| crystal | space group | case | functional | remark | result | experiment |
|---|---|---|---|---|---|---|
| Th3P4-type La<sub>3</sub>Se<sub>4</sub> | - | - | DFT-LDA | - | average DOS within approximately ±0.4 eV of the Fermi level 0.577 states/eV per atom | - |
| Sb2Se2Te | C2/m | - | BEEF-vdW | - | volume 32 Å³ per atom | Sb2Se2Te (R3m): volume = 28.79 Å³/atom (diffraction) |
| Pd2AuAg2In2 | C2/m | neutral Pd-on-Au antisite, 28-atom cell | DFT (PBEsol) | - | average DOS within approximately ±0.4 eV of the Fermi level 0.340 states/eV per atom | - |
| Pd<sub>3</sub>Au<sub>12</sub>In | P4/mmm | In<sub>Pd</sub><sup>0</sup> defect (site 1 of 2), 32-atom simulation cell, with respect to the elemental phases | DFT (PBEsol) | - | formation energy -0.2 eV | - |
| SrIr<sub>2</sub>SnSb | P4/nmm | - | DFT (PBEsol) | - | elastic constant C<sub>33</sub> 196.3 GPa; elastic constant C<sub>44</sub> 44.26 GPa; ν (Hill average) 0.356 | - |
| LaCuO3 | Imma | Pd substituting for Cu, 1 in 8 | r2SCAN meta-GGA | - | ΔE<sub>sub</sub> 0.4 eV | - |
| Ni<sub>2</sub>AgAl<sub>3</sub> | P4/mmm | - | DFT (PBEsol) | - | elastic constant C<sub>33</sub> 154.1 GPa; elastic constant C<sub>44</sub> 85.47 GPa; ν (Hill average) 0.329; isotropic aggregate V<sub>P</sub> 5.807 km s⁻¹; transverse wave speed c<sub>T</sub> in a polycrystalline solid 2.931 km s⁻¹; Debye temperature from elastic constants 414.9 K | - |
| SnGe<sub>3</sub>SeTe<sub>3</sub> | Pm | In<sub>Sn</sub> defect, substitution level 1/4 | DFT (PBEsol) | - | ΔE<sub>sub</sub> 0.1 eV | - |
| RaCa<sub>2</sub>Sb<sub>2</sub>(11-20) slab | P-3m1 | 10.3 Å slab | HSE06 hybrid DFT | - | calculated electronic band gap 1.7 eV | - |
| (001) monoclinic Tl2RuCl2Br4 surface | C2/m, No. 12 | 11.7 Å thin film | r2SCAN meta-GGA | - | EA 5.7 eV | - |
| Mg<sub>2</sub>CdZn<sub>3</sub>S<sub>6</sub> | Cm | v<sub>Zn</sub><sup>0</sup> defect (site 1 of 3), calculated in a cell of 48 atoms | DFT (PBEsol) | doubtful: it relaxed to a cell whose proportions differ from the given one's by over 8% | cell spin magnetic moment 0.751 Bohr magnetons; largest single-site spin moment (m<sub>max</sub>) 0.119 Bohr magnetons | - |
| InGaAlN3 | Cc | - | WC | doubtful: it includes the strain energy of another functional's geometry | formation energy from the elements -0.7 eV atom⁻¹ | - |
| ScRuGa<sub>5</sub> | P4/mmm | Lu<sub>Sc</sub> defect, substitution level 1/4 | r2SCAN+SOC | - | ΔE<sub>sub</sub> 0.0 eV | - |
| orthorhombic dicadmium stannate | - | Co<sub>Sn</sub> defect, substitution level 1/4 | DFT (PBEsol) | - | cell spin magnetic moment 1 Bohr magnetons; largest single-site spin moment (m<sub>max</sub>) 0.698 Bohr magnetons | - |
| Sb<sub>2</sub>STe<sub>2</sub> | - | Bi<sub>Te</sub> defect (site 1 of 4) in a sheet, substitution level 1/8 | BLYP | doubtful | electron work function 4.8 eV | - |
| AgAl<sub>6</sub>(11-20) slab | R-3m | 5.7 Å slab | r2SCAN+D3(BJ)-ATM | doubtful | average DOS within approximately ±0.2 eV of the Fermi level 0.430 states/eV per atom | - |
| MAX-phase Mo<sub>2</sub>GaC | - | - | DFT-LDA | - | average DOS within approximately ±0.4 eV of the Fermi level 0.592 states/eV per atom | - |
| WMoS<sub>2</sub>Se<sub>2</sub> | Pmn2<sub>1</sub> | - | HSE06 hybrid DFT | - | calculated maximum bandgap in the neighbourhood of the Fermi energy 1.442 eV; calculated energy gap between occupied and unoccupied states 1.442 eV | WMoS2Se2 (alloy, P63/mmc): optical gap = 1.74 eV (nanostructure, UV-Vis absorbance) |
| In<sub>4</sub>Al<sub>3</sub>As<sub>2</sub>Sb<sub>5</sub> | Cm | Sn<sub>Al</sub> defect (next to 4 Sb), substitution level 1/9 | HSE06 hybrid DFT | - | ΔE<sub>sub</sub> 1.1 eV | - |
| Ca<sub>3</sub>Au<sub>2</sub>Zn<sub>2</sub>Sb<sub>4</sub> | P-3m1 | Ba<sub>Ca</sub> defect (12-fold site), substitution level 1/9 | HSE06 hybrid DFT | doubtful: it includes the strain energy of another functional's geometry | ΔE<sub>sub</sub> -0.3 eV | - |
| NbTe3 | Cmcm | sheet, 2 layers | r2SCAN meta-GGA | - | electron work function 5.0 eV | - |
| Ba<sub>2</sub>V<sub>3</sub>O<sub>9</sub> | P2<sub>1</sub> | K<sub>Ba</sub> defect (10-fold site), substitution level 1/4 | AM05 | - | cell spin magnetic moment 1 Bohr magnetons; largest single-site spin moment (m<sub>max</sub>) 0.642 Bohr magnetons | - |
| MgPb<sub>2</sub>Se<sub>3</sub> | P-3m1 | Br<sub>Se</sub> defect (site 3 of 4), substitution level 1/18 | DFT (PBEsol) | - | ΔE<sub>sub</sub> -0.1 eV | - |
| Ta<sub>5</sub>W<sub>4</sub>Al(101) slab | P4/mmm | 9.6 Å slab | r2SCAN meta-GGA | - | average nearest-neighbor distance ⟨d<sub>NN</sub>⟩ 2.694 Å; slab thickness d between the centres of the outermost atoms 8.818 Å; separation of the closest pair of atoms 2.570 Å | - |
| Pb3Ti2SnO9 | Cm | - | r2SCAN meta-GGA | - | average distance from Ti to its 5 nearest neighbors 1.953 Å | - |
| BaZrSn<sub>2</sub>O<sub>7</sub> | C2 | - | mBJ | - | calculated electronic band gap 4.3 eV | - |
| Cu<sub>2</sub>AgInP<sub>2</sub>O<sub>8</sub> | C2/m | - | r2SCAN meta-GGA | - | conduction-band effective mass 0.56 m_0 | - |
| FeCo<sub>4</sub>Ni<sub>4</sub>(001) slab | I4/mmm | 3.5 Å slab | HSE06 hybrid DFT | - | largest single-site spin moment (m<sub>max</sub>) 3.496 Bohr magnetons | - |
| Ga<sub>2</sub>AlBAs<sub>4</sub>(11-20) slab | R3m | 7.7 Å slab | r2SCAN+D4 | - | surface energy per unit area 0.7 J m⁻² | - |
| PtPd<sub>12</sub>Bi<sub>3</sub> | P4/mmm | - | r2SCAN+SOC | - | average DOS within approximately ±0.4 eV of the Fermi level 0.683 states/eV per atom | - |
| Hf2MnPd9 | P4/mmm | neutral Mn-on-Hf antisite, 24-atom cell, from the pure elements | MS-B86bl | doubtful: it includes the strain energy of another functional's geometry | formation energy 2.7 eV | - |
| Sr2Pt2Al3 | C2/m | (100) surface, 4.9 Å film | PET-OMat-S (machine-learned potential) | - | surface energy per unit area 0.8 J m⁻² | - |